{"formula": "RbKAuP", "sg": "P21/m", "xc": "BEEF-vdW", "V/N [A^3/atom]": 31.6}
{"formula": "ZnS", "sg": "R-3m", "xc": "rVV10", "highest Γ-point phonon frequency of the simulation cell [cm-1]": 349.2}
{"formula": "ZnLiNaSe2", "sg": "P3m1", "xc": "AM05", "E_form [eV atom⁻¹]": -0.96}
{"formula": "IrSbP", "sg": "P2_1/c", "xc": "r²SCAN", "remark": "without LO-TO splitting", "highest Γ-point phonon frequency [cm-1]": 461}
{"formula": "Si2Te3S", "sg": "C2", "xc": "r²SCAN", "me* [m_0]": 0.74}
{"formula": "AgV3", "sg": "Cmmm", "case": "on the lattice of V3Zn", "xc": "SCAN", "D(E) averaged from about 0.2 eV below to about 0.2 eV above EF [states/eV per atom]": 0.852, "average vF [10⁵ m/s]": 3.377}
{"formula": "MgTl2SiSe4", "sg": "I-42m", "case": "+1% biaxial strain in the (001) plane", "xc": "GGA-PBEsol", "V/N [A^3/atom]": 26.0}
{"formula": "AlInSi2", "sg": "P4/mmm", "xc": "rev-vdW-DF2", "V/N [A^3/atom]": 19.2}
{"formula": "Al4GaN5", "sg": "I-4", "xc": "r²SCAN", "V/N [A^3/atom]": 10.6}
{"formula": "GaIn3P3As", "sg": "Amm2", "case": "+3% biaxial strain in the (001) plane", "xc": "SevenNet-0 (machine-learned potential)", "strain energy per atom [meV/atom]": 11.72, "average in-plane stress (tensile positive) [GPa]": 2.356}
{"formula": "Cd2Pb4Se5Te", "sg": "P-3m1", "xc": "MACE-MPA-0 (machine-learned potential)", "Voigt–Reuss–Hill shear modulus [GPa]": 17.58, "isotropic Young's modulus in the Voigt–Reuss–Hill (VRH) scheme [GPa]": 46.71, "elastic tensor component C11 [GPa]": 66.18, "elastic tensor component C12 [GPa]": 34.93, "elastic tensor component C13 [GPa]": 34.70, "elastic tensor component C33 [GPa]": 66.63}
{"formula": "Cu2Na3KAs2", "sg": "Pm", "xc": "GGA-PBEsol", "directionally averaged hole effective mass (harmonic mean) [m_0]": 0.906, "Voigt–Reuss–Hill shear modulus [GPa]": 14.88, "isotropic Young's modulus in the Voigt–Reuss–Hill (VRH) scheme [GPa]": 38.23, "highest Γ-point phonon frequency of the simulation cell [cm-1]": 293.6, "formation energy referenced to the Cmcm phases of Na2CuAs and K2CuAs [meV/atom]": 20.45, "Voigt-Reuss-Hill Poisson ratio ν_VRH": 0.285}
{"formula": "ZnCd6Se7", "sg": "R3m", "xc": "r²SCAN", "V/N [A^3/atom]": 28.0}
{"formula": "MnAlSi", "sg": "I4mm", "xc": "BEEF-vdW", "Voigt–Reuss–Hill shear modulus [GPa]": 139.3, "isotropic Young's modulus in the Voigt–Reuss–Hill (VRH) scheme [GPa]": 329.7, "elastic tensor component C11 [GPa]": 313.5, "elastic tensor component C12 [GPa]": 104.4, "elastic tensor component C13 [GPa]": 110.4}
{"formula": "AgAuSrBa", "sg": "F-43m", "xc": "HSE", "softest optical mode frequency at q = 0 (negative if unstable) [cm-1]": 42.05}
{"formula": "Sr4SSe3", "sg": "P4/mmm", "xc": "r2SCAN+D3(BJ)", "V/N [A^3/atom]": 29.5}
{"formula": "RbNa2OCl", "sg": "P4/mbm", "xc": "RS-DDH", "lowest photon energy hν with α ≥ 10 μm⁻¹ [eV]": 5.302, "reflectance at 589 nm [%]": 5.037, "refractive index at 589 nm": 1.579, "imaginary part of the refractive index at 589 nm": 0.000, "refractive index at 193 nm": 1.675, "imaginary part of the refractive index at 193 nm": 0.246}
{"formula": "ZrO", "sg": "Fm-3m", "case": "on the lattice of ZrC", "xc": "r²SCAN", "calculated energy band gap [eV]": 0.00}
{"formula": "Hf3BN2", "sg": "Immm", "xc": "GGA-PBEsol", "E_form [eV atom⁻¹]": -1.52}
{"formula": "RbSiH2", "sg": "C2", "xc": "GGA-PBEsol", "static k value": 5.9}
{"formula": "BeSe", "sg": "P4/nmm", "xc": "DFT-LDA", "V/N [A^3/atom]": 17.6}
{"formula": "LiCsI2", "sg": "P4/nmm", "case": "-1.5% uniaxial strain along [001]", "xc": "r²SCAN", "static k value": 7.8}
{"formula": "SiSbTe3", "sg": "R-3", "lab value": "band gap = 0.6 eV (powder, optical absorption edge)", "xc": "r²SCAN", "calculated energy band gap [eV]": 0.73}
{"formula": "Mo2WSTe3Se2", "sg": "Cm", "case": "-1.5% biaxial strain in the (001) plane", "xc": "rVV10", "softest optical mode frequency at q = 0 (negative if unstable) [cm-1]": 78.86}
{"formula": "RbBiSe2", "sg": "R-3m", "xc": "MS2", "remark": "doubtful: it includes the strain energy of another functional's geometry", "E_form [eV atom⁻¹]": -0.80}
{"formula": "theta-Al2O3", "case": "-2% biaxial strain in the (001) plane", "lab value": "unstrained Al2O3 (phase not stated): electronic permittivity = 3.1; unstrained Al2O3 (sapphire, R-3c): refractive index = 1.761 (single crystal, at 775 nm)", "xc": "r²SCAN", "softest optical mode frequency at q = 0 (negative if unstable) [cm-1]": 195.4, "mean clamped-ion dielectric constant": 2.973, "directionally averaged long-wavelength refractive index": 1.724}
{"formula": "Fe3V", "sg": "Pm-3m", "xc": "GGA-PBEsol", "remark": "doubtful", "E_form [eV atom⁻¹]": -0.11}
{"formula": "AlLu", "sg": "Pm-3m", "xc": "GAM", "incompressibility [GPa]": 87}
{"formula": "Cd2MgP2", "sg": "P-3m1", "xc": "sX-LDA", "calculated smallest direct gap [eV]": 0.783}
{"formula": "Al4Cu", "sg": "R-3m", "xc": "EAM (force field)", "incompressibility [GPa]": 86}
{"formula": "RuHf2N3", "sg": "Immm", "xc": "r²SCAN", "ρ [g cm⁻³]": 12.45, "mean nearest-neighbour (NN) spacing [Å]": 2.211, "cell parameter a [Å]": 3.196, "b [Å]": 4.500, "lattice parameter c [Å]": 9.274, "average nearest-neighbor distance at the 6-coordinate Ru site [Å]": 2.248}
{"formula": "Rh2CuZn3", "sg": "Cmmm", "case": "on the lattice of Rh2AgZn3", "xc": "GGA-PBEsol", "remark": "without LO-TO splitting", "highest Γ-point phonon frequency [cm-1]": 234}